DFT results

DFT-LDA gives MgBi2TiO6 (R3, No. 146) an electron effective mass of 0.88 m_e. r2SCAN meta-GGA predicts that GdScO3 (Pnma) (-0.8% uniaxial strain along [010]) has an electron effective mass of 2.13 m_e. vdW-DF-cx predicts that Zn6SeTe5 (P3m1, No. 156) (-2% uniaxial strain along [1-100]) has an electron effective mass of 0.12 m_e. vdW-DF2 predicts that antifluorite K2O has an electron effective mass of 0.39 m_e. DFT (PBE) predicts that Mg4Zn3O7 (Imm2, No. 44) (+3% biaxial strain in the (010) plane, other dimensions held) has an electron effective mass of 0.25 m_e. GLLB-SC predicts that SnGe3Se3Te (Pm, No. 6) has an electron effective mass of 0.30 m_e. As measured, unstrained ZnO (hexagonal (C6v), P63mc) has an electron mass of 0.28 m_e (single crystal). DFT (PBE) gives wurtzite ZnO (P63mc) (on the lattice of MgO) an electron effective mass of 0.15 m_e. DFT (PBEsol) predicts that MgZn3O4 (R3m) (+1% uniaxial strain along [1-100]) has an electron effective mass of 0.18 m_e. DFT (PBEsol) gives Sr3ZrSn2O9 (Cmmm, No. 65) (-2% biaxial strain in the (010) plane) an electron effective mass of 0.32 m_e. r2SCAN meta-GGA predicts that SrBa2F6 (P-3m1, No. 164) has an electron effective mass of 0.51 m_e. As measured, unstrained ZnS (F-43m) has an electron mass of 0.2 m_e (infrared cyclotron resonance in pulsed fields). DFT (PBEsol) gives ZnS (P6_3mc, No. 186) (+2% biaxial strain in the (0001) plane) an electron effective mass of 0.16 m_e. DFT (PBEsol) gives YScTi2O7 (C2, No. 5) (+2% uniaxial strain along [100], other dimensions held) (remark: doubtful) an electron effective mass of 3.21 m_e.